With DFT (r2SCAN), we obtain for cobalt monogermanide (space group P-3m1) a density of states N(E) averaged over approximately E_F ± 0.2 eV of 0.680 states/eV per atom, a spin polarisation near the Fermi level of -46.35 % and a largest local magnetic moment (spin contribution) of 2.071 μB.

With DFT (PBEsol), we obtain for LiCaN (space group Pnma) (biaxially strained by -2% in the (001) plane) a maximum distance from Li to its first-shell neighbors of 2.125 angstrom and a lattice strain Δd/d_0 of the (001) planes of 1.536 %.

Calculations on MnNiF4 (space group Cmmm) with PET-OMat-S (machine-learned potential) (remark: not the ground state) yield a lowest ω_opt(Γ) (< 0 if imaginary) of 53.64 cm^-1.

Calculations on PbSiSb2 (space group R3m) (P = 2 GPa) with r2SCAN+rVV10 yield a density of states N(E) averaged over approximately E_F ± 0.2 eV of 0.356 states/eV per atom.

With DFT (r2SCAN), we obtain for ordered Mg0.75Zn0.25O (space group Cmmm) an average volume per atom of 9 Å³ per atom.

With DFT (PBE), we obtain for Ge7Si (space group Amm2) (+4.5% shear strain between [001] and [100]) a lowest ω_opt(Γ) (< 0 if imaginary) of 58.41 cm^-1.

With GW (G₀W₀@PBE), we obtain for SrAlS2F (space group P4/mmm) a calculated energy gap of 1.8 eV.

Calculations on Ge2N2O (space group Cc) (+0.5% axial strain in the [010] direction) with DFT (PBEsol) yield an effective mass of electrons of 0.31 m0.

Calculations on MnFe2Pt (space group Pmm2) (-1.5% axial strain in the [010] direction) with DFT (PBE) yield a total magnetic moment per atom of 2.3 μ_B/atom.

With MACE-MPA-0 (machine-learned potential), we obtain for IrNi3SiGe3 (space group Pm) a Hill shear modulus of 60.91 GPa, a Young's modulus E in the Hill approximation of 159.7 GPa, a Hill-averaged Poisson ratio of 0.311, a longitudinal wave velocity of the polycrystalline aggregate of 4.924 km s⁻¹, an isotropic aggregate V_S of 2.579 km s⁻¹ and a Debye temperature from elastic constants of 357.0 K.

With DFT (PBEsol), we obtain for H2MnFeO4 (space group Pmc21) a total magnetic moment per atom of 0.1 μ_B/atom.

With MACE-MPA-0 (machine-learned potential), we obtain for Si5C4Ge (space group I-4m2) (+1.5% uniaxial strain along [001]) an average volume per atom of 12 Å³ per atom.

With PBE+D3(BJ), we obtain for ordered SnS1.5Se0.5 (space group Cm) an average volume per atom of 23 Å³ per atom.

Calculations on Hg6SeS2Te3 (space group P31m) (biaxially strained by -2.25% in the (10-10) plane) with DFT (PBEsol) yield an average volume per atom of 30 Å³ per atom.

Experiment gives unstrained RuSi (P213) a band gap of 0.26 eV (electrical transport). Calculations on FeSi-type ruthenium monosilicide (space group P213) (-1.5% axial strain in the [111] direction) with HSE06@PBE (remark: doubtful: the step to a band edge, which was taken from another method's bands, may not hold here) yield a calculated energy gap of 0.3 eV.

Calculations on MgSnO3 (space group R3c) (-1% uniaxial strain along [0001]) with rigid-ion Morse (force field) (remark: without LO-TO splitting) yield a highest Γ-point phonon frequency of 802 cm^-1.

Calculations on ordered InTe0.5Se0.25S0.25 (space group Fmm2) (P = 1 GPa) with DFT (PBE) yield an average volume per atom of 30 Å³ per atom.

Calculations on LiBi (space group P4/mmm) with DFT (PBEsol) yield an average electron speed at the Fermi level of 13.71 10⁵ m/s.

Calculations on AlB2-type hafnium diboride (space group P6/mmm) (P = 8 GPa) with MS2 yield a density of states N(E) averaged over approximately E_F ± 0.2 eV of 0.095 states/eV per atom.

With PET-OMAD-S (machine-learned potential), we obtain for InI (space group Fm-3m) a relative energy vs. the Cmcm polymorph of 41.60 meV per atom.

With DFT (PBEsol), we obtain for K2BiCPO7 (space group P21/m) (+4.5% uniaxial strain along [100]) an E(ε) − E(0) of 3.008 meV per atom and a uniaxial stress (tension positive) of 1.497 GPa.

With DFT (PBE), we obtain for VWC (space group Pmn21) (+0.8% axial strain in the [100] direction) a maximum distance from V to its first-shell neighbors of 2.054 angstrom and an average transverse strain of -0.218 %.

As measured, In (I4/mmm) has a volume of 26.02 Å³/atom (diffraction). With DFT (PBE), we obtain for fcc indium an average volume per atom of 28 Å³ per atom.

Calculations on GaAl5As6 (space group Pmm2) with HSE06@PBE yield a calculated direct band gap of 2.068 eV.

Calculations on ordered WSe0.5Te1.5 (space group P3m1) with GW (G₀W₀@PBE) (remark: doubtful) yield a calculated energy gap of 0.9 eV.

When unstrained ZrSiS (tetragonal PbFCl-type, P4/nmm) is measured, the highest zone-centre phonon is 347 cm⁻¹ (single crystal, 300 K, Raman spectroscopy). Calculations on zirconium silicon sulfide (space group P4/nmm) (+1.6% [100] uniaxial strain, lateral dimensions fixed) with PET-MAD-S 1.6 (machine-learned potential) (remark: without LO-TO splitting) yield a highest Γ-point phonon frequency of 317 cm^-1.

With rev-vdW-DF2, we obtain for Sn6C (space group P-31c) (remark: doubtful) a density of states N(E) averaged over approximately E_F ± 0.4 eV of 0.518 states/eV per atom.

With RPBE, we obtain for Sr2TiNbO6 (space group P4/mmm) (biaxially strained by -2% in the (001) plane) an average volume per atom of 13 Å³ per atom.

With PET-MAD-S 1.6 (machine-learned potential), we obtain for Ti3NbSi8 (space group Cm) an average volume per atom of 14 Å³ per atom.

Calculations on K2VF6 (space group Cmcm) with PBE+U yield a largest local magnetic moment (spin contribution) of 0.980 μB.

With DFT (r2SCAN), we obtain for Pb2GaNbO6 (space group Amm2) a lowest ω_opt(Γ) (< 0 if imaginary) of 46.45 cm^-1.

Calculations on ordered In0.5Al0.5Sb (space group P-4m2) (biaxially strained by -2.25% in the (001) plane) with DFT (r2SCAN) yield a calculated direct band gap of 0.998 eV.